DFT results

We ran DFT-PBE on Hf1 Nb1 Si2 (Pmmm) and found that its mean density of states in a window of roughly ±0.2 eV centred on E_F is 0.536 states/eV per atom and its Fermi-surface average of v_F is 5.369 10⁵ m/s. We ran DFT-PBE on Au2BiAsO8 (C2) (+3% uniaxial strain along [100], other dimensions held) and found that its effective mass of electrons is 1.56 m₀. When ordered Mo0.5W0.5Se2 (P-6m2) is calculated with revTPSS, the theoretical VBM–CBM gap is 0.89 eV. Experimentally, Mo0.5W0.5Se2 (monolayer, P63/mmc) has an optical gap of 1.57 eV (monolayer, 300 K, photoluminescence). We ran DFT-PBE on In3Li5O4 (C2/m) and found that its average nearest-neighbor distance at the 2-coordinate Li site is 1.880 Å. We ran DFT (r2SCAN) on PbSiCSn (Pmm2) and found that its mean density of states in a window of roughly ±0.2 eV centred on E_F is 0.242 states/eV per atom and its Fermi-surface average of v_F is 9.495 10⁵ m/s. When VSnSe4 (P2/m) (-3% uniaxial strain along [010]) is calculated with rVV10, the lattice parameter along the a axis is 5.959 Å, the unit cell dimension b is 3.513 Å, the lattice parameter c is 6.875 Å, the volumetric mass density is 5.612 g cm⁻³, the nearest-neighbor distance averaged over all atoms is 2.578 Å and the distance from vanadium to the closest atom in its first coordination shell is 2.533 Å. When ordered Ga0.5Al0.5Sb (Cm) is calculated with r2SCAN+D3(BJ), the E_f is -0.20 eV atom⁻¹. We ran CHGNet 0.3.0+D3(BJ) (machine-learned potential) on cubic HgTe (F-43m) and found that its volume is 35.1 Å³/atom. As measured, HgTe (F-43m) has a volume of 33.50 Å³/atom (diffraction). We ran DFT-PBE on cubic BaSnO3 and found that its theoretical VBM–CBM gap is 0.33 eV. In experiments on it, the band gap is 3.0 eV (perovskite, approximate). We ran DFT (LDA) on CdInAlO4 (R3m) (+0.75% biaxial strain in the (0001) plane) and found that its strain-induced change in total energy is 0.976 meV/atom and its mean in-plane stress σ_∥ (positive = tensile) is 1.710 GPa. When Li6SiWTe8 (P-42m) (+1.6% biaxial strain in the (001) plane) is calculated with AM05, the volume is 37.6 Å³/atom. When Ni1 Se1 (P42/mmc) (+1.5% uniaxial strain along [001]) is calculated with DFT (LDA) (remark: doubtful: the average over energy may be far from the value at the Fermi level itself, and can even change the other way), the mean density of states in a window of roughly ±0.2 eV centred on E_F is 0.717 states/eV per atom. We ran r2SCAN+rVV10 on Cd1 O6 Sn2 Zn1 (R3) (R3 order with 54% unlike pairs) and found that its E_f is -1.70 eV atom⁻¹. When MgZnO2 (I-42d) is calculated with DFT-PBEsol, the wavenumber of the lowest-lying optical phonon at the Brillouin zone centre (negative if imaginary) is 148.4 cm⁻¹, the average high-frequency dielectric constant is 3.764 and the mean long-wavelength refractive index is 1.940. When C1 In1 (Fm-3m) is calculated with rSCAN, the volume is 13.6 Å³/atom. When ordered Ge0.25Si0.75O2 (P3) is calculated with DFT-PBE, the volume is 16.7 Å³/atom. We ran DFT (r2SCAN) on marcasite-type FeSe2 and found that its theoretical minimum direct band gap is 1.311 eV. We ran SevenNet-0 (machine-learned potential) on Fe1 La2 O6 Sc1 (P-6m2) (remark: not the ground state) and found that its bulk elastic modulus is 138 GPa. When Ga4 Ge1 Te7 (P-3m1) (-2% uniaxial strain along [1-100]) is calculated with rev-vdW-DF2, the volume is 26.8 Å³/atom. We ran DFT (r2SCAN) on Co4InBi (P-6m2) and found that its volume is 14.9 Å³/atom. We ran DFT-PBEsol on Ge1 W1 (Pmma) and found that its E_f is 0.34 eV atom⁻¹. When Al2 N1 P1 (P-3m1) is calculated with TPSS, the mean density of states in a window of roughly ±0.2 eV centred on E_F is 0.298 states/eV per atom and the Fermi-surface average of v_F is 9.791 10⁵ m/s. When Pb1 S4 Sc2 (Pnma) is calculated with DFT-PBEsol, the theoretical minimum direct band gap is 1.625 eV. We ran MS2 on Ta (Im-3m) and found that its volume is 17.6 Å³/atom. In the lab, Ta (Im-3m) shows a volume of 18.06 Å³/atom (diffraction).